Simulation summary

RbKMn₂F₁₀ (No. 26)
functional: r²SCAN
largest single-site spin moment (m_max): 2.800 μ_B

β-quartz SiO₂, +2.4% biaxial strain parallel to (0001)
functional: PET-OMAD-S (machine-learned potential)
volume per atom: 14.1 Å^3/atom
experiment: unstrained SiO2 (P6222): volume = 13.23 Å³/atom (diffraction)

Ga₄PN₃ (No. 215)
functional: HSE06
computed electronic band gap: 0.69 eV

MgS (No. 186), -1% biaxial strain parallel to (0001)
functional: PBEsol
unit-cell edge length a: 3.963 Å
cell length c: 26.25 Å
calculated density: 2.098 g/cm³
mean nearest-neighbor separation: 2.436 Å
minimum distance from Mg to its nearest neighbors: 2.433 Å
longest Mg–X distance (X = first-shell neighbor): 2.447 Å
experiment: unstrained MgS (cubic, Fm-3m): density = 2.68 g/cm³ (298 K)